Crystal, Symmetry, Case, Method, Remark, Result, experiment
PbBiFeTiO6, Imm2, (100)-plane biaxial strain: -0.5%, MACE-MPA-0 (machine-learned potential), -, volume 14 Å³/atom, -
ordered Mg0.25Cd0.25Zn0.5O, Pm, (001)-plane biaxial strain: -1.6%, PBE, -, "hole mass (harmonic mean over directions) 0.524 m_e; energy relative to the unstrained cell 3.260 meV/atom; mean in-plane stress, positive in tension -2.368 GPa", -
HgMg2S2Se, Imm2, -, PBE, -, calculated smallest direct gap 1.471 eV, -
Na2Se, P63/mmc, -, PBE, -, volume 23 Å³/atom, Na2Se (Fm-3m): volume 26.31 Å³/atom (diffraction)
TiMo3N4, P2/m, -, SevenNet-l3i5 (machine-learned potential), -, shear modulus (Hill average) 118.6 GPa; Young's modulus (Hill average) 315.4 GPa; Poisson's ratio (Hill average) 0.330; longitudinal speed of sound in a polycrystal 7.609 km/s; transverse speed of sound in a polycrystal 3.836 km/s; elastic Debye temperature 592.7 K, -
ZnBi2PbO6, R3, -, MACE-MPA-0 (machine-learned potential), -, elastic constant C44 22.06 GPa; Poisson's ratio (Hill average) 0.378; longitudinal speed of sound in a polycrystal 3.462 km/s; transverse speed of sound in a polycrystal 1.534 km/s; elastic Debye temperature 210.5 K, -
ordered Zr0.5Ti0.5O2, Cmmm, +2% axial strain in the [100] direction, PBEsol, -, volume 12 Å³/atom, -
rhombohedral Sb, -, under 4.5 GPa, PBEsol, -, change in volume -7.860 %, -
Li2MnV3O8, P63mc, -, MACE-MPA-0 (machine-learned potential), without LO-TO splitting, top optical phonon 648 cm-1, -
MoSe2, -, "sheet, -1% biaxial strain in its plane", HSE06@PBE, -, calculated band gap 2.0 eV, -
ordered In0.75Ga0.25Se, P3m1, (0001)-plane biaxial strain: -1%, r²SCAN+D4, -, mean electron mass 0.12 m_e, -
wurtzite Si0.5Ge0.5, -, -, PBE, -, energy of formation 0.0 eV/atom, -